First-principles data

- monoclinic ordered Hf0.4Zr0.6N (C2/m), neutral N vacancy (V(N)) (site 3 of 3), 30 atoms per supercell: DFT-LDA density of states within about 0.4 eV of the Fermi level 0.337 states/eV per atom
- (001) monoclinic PdSeS surface (P2_1/c), t_film = 5.7 Å: PW91 (remark: doubtful: it includes the strain energy of another functional's geometry) surface energy 0.51 J/m2
- monoclinic Mo2V2Se3Te5 (Pm), sheet, 1 layer thick: PBE+D3(BJ) mean distance to the nearest neighbour 2.622 Å, height between the outermost atoms 10.37 Å, lattice constant a 3.307 Å, lattice constant b 6.172 Å
- trigonal GeSi3C3Sn (P3m1), neutral Si vacancy (V(Si)) (next to 4 C), 32 atoms per supercell: r²SCAN density of states within about 0.4 eV of the Fermi level 0.157 states/eV per atom
- orthorhombic MoB4 (Immm): rSCAN density of states within about 0.4 eV of the Fermi level 0.095 states/eV per atom
- tetragonal TaPO5 (P4/nmm): MACE-MPA-0 (machine-learned potential) volume 12.2 Å³/atom; vs lab value: TaPO5 (P21/c): volume = 14.08 Å³/atom (diffraction)
- (11-20) rhombohedral InAlO3 surface (R3m), t_film = 8.1 Å: WC electron affinity 4.99 eV
- Sb4SeSTe4 (Pm), sheet, 1 layer: r2SCAN+rVV10 calculated band gap 1.02 eV
- HfGeO4 (Ima2): PBE0@PBE calculated band gap 6.47 eV
- tetragonal Ba2HfZrO6 (P4/mmm), substitutional P on the O site (P(O)) (next to 2 Zr), substituted fraction x = 1/18: GGA-PBE substitution energy 7.47 eV
- monoclinic ordered WSe1.5Te0.5 (P2_1/m): PET-MAD-S 1.6+D3(BJ) (machine-learned potential) energy of formation -0.47 eV/atom
- monoclinic GaAlO3 (Cm), substitutional Ti on the Ga site (Ti(Ga)) (4-fold site), substituted fraction x = 1/6: GGA-PBEsol lattice constant a 12.00 Å, lattice constant b 2.976 Å, lattice constant c 5.810 Å, mean distance from the doped site to its 4 nearest neighbours 1.895 Å, change in volume per atom 0.625 %
- tetragonal WSi2, substitutional Hf on the W site (Hf(W)), substituted fraction x = 1/9: GGA-PBE substitution energy 0.21 eV
- (001) cubic CdO surface (Fm-3m), t_film = 4.7 Å: AM05 electron affinity 4.83 eV
- orthorhombic WTe2, sheet, layer count 3: PBE+D3(BJ) cleavage energy 0.60 J/m2
- orthorhombic BaTiO3 (Cmm2), with +3% equibiaxial strain applied parallel to (110): GGA-PBE lattice constant a 5.576 Å, lattice constant b 5.821 Å, lattice constant c 4.354 Å
- (11-20) trigonal ordered Ga0.5Al0.5As surface (P3m1), t_film = 4.0 Å: r2SCAN+D4 electron affinity 3.65 eV
- (110) zinc blende InP surface (F-43m), t_film = 12.4 Å: PBE0@PBE electron affinity 3.46 eV; vs lab value: electron affinity = 4.4 eV ((110) face, derived from the photoelectric threshold)
- HfSeTe, sheet, under +2% of biaxial strain in its plane: GGA-PBE (remark: doubtful) ionization energy 4.70 eV
- (100) orthorhombic ZrCoH3 surface (Cmcm), t_film = 3.5 Å: GGA-PBE surface energy 1.50 J/m2
- tetragonal Na2TaNbO6 (P4/m): GGA-PBE (remark: doubtful: the cell and its end members may not have kept one structure) energy of mixing from NaNbO3 and NaTaO3 in the P4/mbm structure 0.383 meV/atom
- tetragonal Zn4GeSiO8 (I-4), neutral O vacancy (V(O)) (next to 1 Si), vs. pure elements, 42 atoms/cell: PBE+D3 (remark: doubtful: it includes the strain energy of another functional's geometry) defect formation energy 4.96 eV
- monoclinic Ga4AlPAs4 (Cm), neutral antisite Al on the Ga sublattice (Al(Ga)) (site 2 of 4), vs. pure elements, 30 atoms/cell: GGA-PBEsol defect formation energy -0.25 eV
- α-SnSe: rev-vdW-DF2 volume 27.4 Å³/atom; vs lab value: SnSe (Fm-3m): volume = 27.27 Å³/atom (diffraction)